Computed values

| compound | symmetry | case | functional | remark | result | expt. |
|---|---|---|---|---|---|---|
| Ni3Cu3In2 | R-3m | - | revPBE | doubtful: it includes the strain energy of another functional's geometry | formation energy per atom 0.01 eV atom⁻¹ | - |
| copper gallium sulfide | R-3m, no. 166 | - | PBEsol | - | atomic volume 15.2 Å³ per atom | CuGaS2 (I-42d): volume = 18.75 Å³/atom (diffraction) |
| NbTaO5 | Pm, no. 6 | - | LDA | - | formation energy per atom -3.11 eV atom⁻¹ | - |
| HfPbO2S | P4/mmm, no. 123 | under 12 GPa pressure | PBEsol | without LO-TO splitting | top zone-centre optical mode 554 cm-1 | - |
| KLaTi2O6 | Amm2 | +2% biaxial strain in the (001) plane | HSE06 | - | calculated energy gap 3.34 eV | - |
| SnAgCa2 | Amm2, no. 38 | under uniaxial strain of -0.8% in the [001] direction | PBE | - | calculated energy gap 0.00 eV | - |
| Ta2TiSi6 | C222, no. 21 | under uniaxial strain of -2% in the [010] direction | PET-MAD-S 1.6 (machine-learned potential) | - | strain energy 5.568 meV per atom; longitudinal stress in uniaxial tension (+) or compression (−) -6.558 GPa | - |
| Ni7Pt2Fe2Mn | Pmmm, no. 47 | - | WC | - | net magnetization 1.20 μB/atom | - |
| Ti2SiGeN4O2 | P1, no. 1 | ε_biax = -0.5% in the (001) plane | PBEsol | doubtful | hole effective mass (harmonic mean over directions) 1.819 m_e | - |
| RuZrN2 | R-3m, no. 166 | uniaxial ε_[11-20] = +3%, ε_⊥ = 0 | GW (G0W0@PBEsol) | - | calculated energy gap 0.82 eV | - |
| Sn2GePb5 | Pmm2 | +1% biaxial strain in the (001) plane | LDA | - | mean density of states in a window of roughly ±0.2 eV centred on E_F 0.220 states/eV per atom | - |
| Mn3B | Cmcm, no. 63 | - | PBE | doubtful | mean density of states in a window of roughly ±0.2 eV centred on E_F 1.121 states/eV per atom; arithmetic mean of the Voigt and Reuss shear moduli 155.3 GPa; isotropic Young's modulus in the Voigt–Reuss–Hill (VRH) scheme 397.3 GPa; polycrystalline Poisson's ratio ν (Hill average) 0.279; longitudinal sound speed in the polycrystalline material 8.049 km s⁻¹; transverse acoustic velocity v_T in polycrystalline form 4.453 km s⁻¹ | - |
| ScAlGa2N4 | R3m | - | PBE+rVV10L | - | hole effective mass (harmonic mean over directions) 0.684 m_e | - |
| hexagonal diamond silicon | P6_3/mmc, no. 194 | - | modified Tersoff (force field) | without LO-TO splitting | top zone-centre optical mode 614 cm-1 | highest zone-centre phonon = 516 cm⁻¹ (4-layer polytype, powder, Raman at room temperature) |
| Ge3HfO8 | Immm | +1.5% uniaxial strain along [010], other dimensions held | LDA (VWN) | - | calculated smallest direct gap 1.402 eV | - |
| InScN2 | Amm2, no. 38 | - | r2SCAN | - | unit-cell edge length a 4.591 Å; b lattice parameter 4.592 Å; unit cell dimension c 13.78 Å; volumetric mass density 6.440 g cm⁻³; average nearest-neighbor distance 2.262 Å | - |